Calculated properties

Q: What does GW (G₀W₀@r2SCAN) give for Mg2ZnSe2Te in I-4m2 (+2.25% shear strain between [100] and [001])?
A: The theoretical VBM–CBM gap is 3.2 eV.

Task: estimate the HSE06 result for C26H18N4Ni in No. 36 (at 1 GPa).
Answer: theoretical VBM–CBM gap 2.2 eV

Task: estimate the rev-vdW-DF2 result for ordered W0.4Mo0.6 in No. 12 (on the lattice of Nb2Mo3).
Answer: theoretical VBM–CBM gap 0.0 eV

Task: estimate the r²SCAN result for Rb3TaTe4 in No. 217.
Answer: theoretical VBM–CBM gap 1.6 eV

Q: What does HSE06+D3 give for YAlCl6 in No. 5 (+2% biaxial strain in the (001) plane, other dimensions held)?
A: The theoretical VBM–CBM gap is 5.9 eV.

Task: estimate the PBEsol result for Nb4GaC3 in No. 194.
Answer: theoretical VBM–CBM gap 0.0 eV

Q: What does M06-SX give for L12 VRh3 (+2.4% biaxial strain in the (111) plane, other dimensions held)?
A: The theoretical VBM–CBM gap is 0.0 eV.

Q: What does HSE06 give for HfNb3C2P2 in No. 156 (on the lattice of TiNb3C2P2)?
A: The theoretical VBM–CBM gap is 0.0 eV.

Task: estimate the PBEsol result for ordered Cd0.6Hg0.4S in No. 44 (+0.75% biaxial strain in the (001) plane).
Answer: theoretical VBM–CBM gap 0.3 eV

Q: What does LDA give for MgCdSeTe in R3m?
A: The theoretical VBM–CBM gap is 0.8 eV.

Task: estimate the r²SCAN result for In2GaBP4 in No. 121 (on the lattice of In2GaBAs4).
Answer: theoretical VBM–CBM gap 0.6 eV

Q: What does HSE06 give for CuRhNi2Al2 in No. 38?
A: The theoretical VBM–CBM gap is 0.0 eV.

Task: estimate the DSH result for Ga2SeS in Cm (-3% uniaxial strain along [100], other dimensions held) (remark: doubtful: the step to a band edge, which was taken from another method's bands, may not hold here).
Answer: theoretical VBM–CBM gap 2.0 eV

Task: estimate the revTPSS result for NiFe in No. 221.
Answer: theoretical VBM–CBM gap 0.0 eV

Task: estimate the TPSS result for ordered Pb2MgSe2.5Te0.5 in No. 164 (+2.4% biaxial strain in the (11-20) plane, other dimensions held).
Answer: theoretical VBM–CBM gap 0.5 eV

Task: estimate the PBEsol result for RbLiHgSe2 in No. 119.
Answer: theoretical VBM–CBM gap 0.7 eV

Task: estimate the LDA result for L10-ordered FeAu.
Answer: theoretical VBM–CBM gap 0.0 eV

Q: What does HSE06 give for Pd6CoAl2 in No. 69 (remark: not the ground state)?
A: The theoretical VBM–CBM gap is 0.0 eV.

Task: estimate the rSCAN result for CsNa2As in No. 59.
Answer: theoretical VBM–CBM gap 0.5 eV

Task: estimate the HSE06 result for Tl2BiO5 in No. 15 (-2.25% uniaxial strain along [100]).
Answer: theoretical VBM–CBM gap 0.0 eV

Task: estimate the r²SCAN result for Ga2Al2NAs3 in P-4m2.
Answer: theoretical VBM–CBM gap 0.8 eV

Q: What does evGW0@r2SCAN give for Na2ZnSnSe4 in I-42m (at 1 GPa)?
A: The theoretical VBM–CBM gap is 3.0 eV.

Task: estimate the GAM result for MgHF in No. 129.
Answer: theoretical VBM–CBM gap 1.6 eV

Q: What does RS-DDH give for Au3NbS2Se2 in No. 35?
A: The theoretical VBM–CBM gap is 1.3 eV.

Task: estimate the GW (G₀W₀@r2SCAN) result for C18H10S4 in No. 2.
Answer: theoretical VBM–CBM gap 2.1 eV

Q: What does HSE06 give for GeSi4C2 in No. 160 (+1.5% biaxial strain in the (0001) plane, other dimensions held)?
A: The theoretical VBM–CBM gap is 0.0 eV.

Q: What does N12 give for Ti2MnPd2CoAl2 in P-4m2?
A: The theoretical VBM–CBM gap is 0.0 eV.

Q: What does r²SCAN give for Al4PAsSb2 in Cm?
A: The theoretical VBM–CBM gap is 1.2 eV.

Task: estimate the PBE0 result for ordered Hf0.5Zr0.25Ti0.25O2 in No. 111.
Answer: theoretical VBM–CBM gap 5.8 eV

Q: What does HSE06 give for SrCuO2 in No. 63 (-1.2% uniaxial strain along [001])?
A: The theoretical VBM–CBM gap is 0.0 eV.
In experiments on SrCuO2 (Cmcm), the optical gap is 1.42 eV (roughly, for light polarised along the Cu–O chains, at 300 K, by optical absorption and photoreflectance, on a single crystal).

Q: What does r²SCAN give for Nb3S in No. 223?
A: The theoretical VBM–CBM gap is 0.0 eV.

Q: What does HISS give for BiSb3S3 in No. 166?
A: The theoretical VBM–CBM gap is 0.0 eV.